When orthorhombic titanium nickel phosphide TiNiP in Pnma is calculated with r²SCAN+rVV10, the mean atomic volume is 12.2 Å³/atom.
When tetragonal technetium aluminum silicide Tc$_{2}$AlSi in P4mm is calculated with r2SCAN meta-GGA, the mean atomic volume is 13.5 Å³/atom.
When tetragonal potassium cadmium telluride K$_{2}$Cd$_{3}$Te$_{4}$ in P4$_{2}$/mcm is calculated with r²SCAN+rVV10, the mean atomic volume is 34.4 Å³/atom.
We ran r2SCAN meta-GGA on tetragonal U-Co-Ga compound UCoGa$_{5}$ in P4/mmm and found that its mean atomic volume is 17.1 Å³/atom. Measurements on UCoGa5 (P4/mmm) find a volume of 17.21 Å³/atom (diffraction).
When tetragonal Pd-Pb compound PdPb$_{2}$ in I4/mcm is calculated with r2SCAN meta-GGA, the mean atomic volume is 23.6 Å³/atom. As measured, it has a volume of 22.95 Å³/atom (diffraction).
When monoclinic SbNS$_{2}$F$_{6}$ in C2/m is calculated with rev-vdW-DF2, the mean atomic volume is 16.9 Å³/atom.
We ran r²SCAN+U on monoclinic Ba$_{3}$CuCoVO$_{8}$ in Cm and found that its mean atomic volume is 15.3 Å³/atom.
When hexagonal K$_{2}$Mg$_{2}$(CO$_{3}$)$_{3}$ in P6$_{3}$/mmc is calculated with r²SCAN+rVV10, the mean atomic volume is 11.6 Å³/atom.
When LaPdCd2 in Cmcm is calculated with r2SCAN meta-GGA, the mean atomic volume is 23.2 Å³/atom.
We ran r²SCANh on monoclinic Ca$_{2}$YSbO$_{6}$ in C2/m and found that its mean atomic volume is 13.2 Å³/atom.
When quadruple perovskite CaCu$_{3}$Ru$_{4}$O$_{12}$ is calculated with GGA-PBE, the mean atomic volume is 10.4 Å³/atom. Measurements on CaCu3Ru4O12 (Im-3) find a volume of 10.25 Å³/atom (diffraction).
We ran r²SCAN+rVV10 on trigonal Eu$_{2}$H$_{3}$I in P$\bar{3}$m1 and found that its mean atomic volume is 18.0 Å³/atom.
When tetragonal Fe-Co-Ni compound Fe$_{2}$CoNi in I4/mmm is calculated with GGA-PBE, the mean atomic volume is 11.4 Å³/atom.
We ran r2SCAN meta-GGA on MgAl2SiN4 in Pmn21 and found that its mean atomic volume is 10.5 Å³/atom.
We ran r²SCAN+rVV10 on SrS2O7 in Pmn21 and found that its mean atomic volume is 12.1 Å³/atom.
We ran r²SCAN+D4 on triclinic NH$_{2}$BrO$_{4}$ in P1 and found that its mean atomic volume is 13.4 Å³/atom.
We ran r2SCAN meta-GGA on hexagonal Sr-La-Zn-Sn compound SrLa$_{2}$Zn$_{3}$Sn$_{3}$ in P$\bar{6}$m2 and found that its mean atomic volume is 27.1 Å³/atom.
We ran r2SCAN meta-GGA on cubic Sr-Ag-In compound Sr$_{2}$AgIn in Fm$\bar{3}$m and found that its mean atomic volume is 31.8 Å³/atom.
When cubic vanadium nickel silicide V$_{6}$Ni$_{16}$Si$_{7}$ in Fm$\bar{3}$m is calculated with r²SCAN+rVV10, the mean atomic volume is 11.4 Å³/atom.
When Ni(NH3)2Br2 in C2/m is calculated with r²SCAN+rVV10, the mean atomic volume is 11.6 Å³/atom.
When triclinic Mg(HF)$_{2}$(BF$_{4}$)$_{2}$ in P$\bar{1}$ is calculated with r²SCAN+rVV10, the mean atomic volume is 10.5 Å³/atom.
We ran r2SCAN meta-GGA on tetragonal Co-Ni-Pt compound Co$_{2}$NiPt in P4$_{2}$/mmc and found that its mean atomic volume is 12.1 Å³/atom.
We ran GGA-PBE on rhombohedral SnSi$_{3}$Te$_{6}$ in R$\bar{3}$m and found that its mean atomic volume is 59.1 Å³/atom.
When Cs7Fe4Te8 in Cmm2 is calculated with GGA-PBE, the mean atomic volume is 43.2 Å³/atom. In experiments on Cs7Fe4Te8 (C2/c), the volume is 40.75 Å³/atom (diffraction).
When rhombohedral Ba$_{2}$AsTe in R$\bar{3}$m is calculated with GGA-PBE, the mean atomic volume is 41.1 Å³/atom.
We ran HSE06 hybrid DFT on rhombohedral BaCa(CO$_{3}$)$_{2}$ in R32 and found that its mean atomic volume is 14.4 Å³/atom. As measured, BaCa(CO3)2 (P21) has a volume of 13.45 Å³/atom (diffraction).
When B4 MgSe is calculated with r²SCANh, the mean atomic volume is 26.2 Å³/atom.
When rhombohedral MnSb$_{2}$F$_{12}$ in R$\bar{3}$ is calculated with r²SCAN+U, the mean atomic volume is 14.2 Å³/atom. Measurements on MnSb2F12 (P-1) find a volume of 14.37 Å³/atom (diffraction).
When tetragonal PaRuSbAs in P4/nmm is calculated with GGA-PBE, the mean atomic volume is 20.8 Å³/atom.
We ran r2SCAN meta-GGA on YCoC2 in Cc and found that its mean atomic volume is 12.0 Å³/atom.
We ran r2SCAN meta-GGA on L12 FeNi3 in Pm-3m and found that its mean atomic volume is 10.8 Å³/atom. When it is measured, the volume is 11.14 Å³/atom (diffraction).
We ran GGA-PBE on orthorhombic sodium gallium hydride NaGaH$_{4}$ in Cmcm and found that its mean atomic volume is 13.6 Å³/atom. Experimentally, NaGaH4 (Cmcm) has a volume of 13.32 Å³/atom (diffraction).